Calculated properties

trigonal RbLiGeF<sub>6</sub> (space group P312)
functional: r2SCAN meta-GGA
static dielectric constant κ: 4.8

monoclinic ordered In<sub>0.6</sub>Ga<sub>0.2</sub>Al<sub>0.2</sub>As (space group Cm)
functional: MACE-MPA-0 (machine-learned potential)
mean atomic volume: 27.1 Å³/atom

SrSi2-type BaSi<sub>2</sub>, ε = +1.5% along [001], all other strain components zero
functional: SevenNet-l3i5 (machine-learned potential)
remark: without LO-TO splitting
highest Γ-point phonon frequency: 227 cm⁻¹
measured: BaSi2 (orthorhombic, Pnma): highest zone-centre phonon = 486 cm⁻¹ (film, Raman microscopy)

SrAgSi3 (space group I4mm), on the lattice of SrAgGe3
functional: DFT (PBEsol)
computed E<sub>g</sub>: 0.00 eV